According to PBEsol, L11 CoPt has an average volume per atom of 13 Å³ per atom. When CoPt (P4/mmm) is measured, the volume is 13.34 Å³/atom (diffraction).

At the PBEsol level, Zn2CdPb (F-43m) shows an average volume per atom of 21 Å³ per atom.

At the PBE level, L12 Mg3Sn shows an average volume per atom of 23 Å³ per atom.

At the PBE level, hexagonal-diamond germanium (uniaxially strained by +1.6% along [11-20]) shows an average volume per atom of 24 Å³ per atom. When unstrained Ge (Fd-3m) is measured, the volume is 22.64 Å³/atom (298 K, diffraction).

According to PBE, Ba2ZrSnO6 (P4/mmm) (external pressure of 6 GPa) has an average volume per atom of 14 Å³ per atom.

According to PET-OMat-S (machine-learned potential), ordered Sn0.25Si0.75 (P2_1/m) has an average volume per atom of 24 Å³ per atom.

According to PBEsol, TiTaNbC3 (P3m1) has an average volume per atom of 11 Å³ per atom.

At the PET-MAD-S 1.6 (machine-learned potential) level, ordered In0.5Al0.5Sb (P3m1) (uniaxially strained by +0.75% along [11-20]) shows an average volume per atom of 32 Å³ per atom.

At the r2SCAN level, β-MoSi2 (P6222) (+2% biaxial strain in the (0001) plane) shows an average volume per atom of 14 Å³ per atom. In experiments on unstrained MoSi2 (I4/mmm), the volume is 13.42 Å³/atom (diffraction).

According to MACE-MPA-0 (machine-learned potential), monoclinic KO3Cl has an average volume per atom of 19 Å³ per atom. Measurements on it find a volume of 17.05 Å³/atom (diffraction).

At the PW91 level, wurtzite GaSb (P63mc) (-1% uniaxial strain along [11-20]) shows an average volume per atom of 30 Å³ per atom.

At the LAK level, HfTaSi2 (R-3m) (uniaxially strained by +2% along [11-20]) shows an average volume per atom of 18 Å³ per atom.

At the PBE+D3(BJ) level, MoSeTe (P-6m2) (+1.5% uniaxial strain along [1-100]) shows an average volume per atom of 22 Å³ per atom.

According to PBE, K2ZrMoO6 (P4/mmm) has an average volume per atom of 14 Å³ per atom.

At the SevenNet-0 (machine-learned potential) level, ZrNiSi2 (Pmn21) (+0.75% biaxial strain in the (100) plane) shows an average volume per atom of 15 Å³ per atom.

According to PBEsol, CSi5N8 (I-4) (uniaxially strained by -1% along [001]) has an average volume per atom of 9 Å³ per atom.

According to PBEsol, Ca2Y2CAs2 (P-6m2) has an average volume per atom of 25 Å³ per atom.

At the PBE+D3(BJ) level, tungsten sulfide selenide (P-6m2) shows an average volume per atom of 19 Å³ per atom.

According to MACE-MPA-0 (machine-learned potential), BaSrZr2O6 (Amm2) ((100) in-plane biaxial strain of +2.4%) has an average volume per atom of 16 Å³ per atom.

At the PBE+D3(BJ) level, SiGe3O8 (Immm) (+3% biaxial strain in the (001) plane) shows an average volume per atom of 10 Å³ per atom.

At the PBEsol+D3 level, spinel cadmium aluminum sulfide shows an average volume per atom of 19 Å³ per atom. When CdAl2S4 (I-4) is measured, the volume is 22.82 Å³/atom (diffraction).

According to PBEsol, FeCo2Ni (P4/mmm) has an average volume per atom of 11 Å³ per atom.

At the r2SCAN+rVV10 level, ordered ZrSe0.5Te1.5 (P3m1) shows an average volume per atom of 30 Å³ per atom.

According to PBE, LiAlC (P63/mmc) has an average volume per atom of 12 Å³ per atom.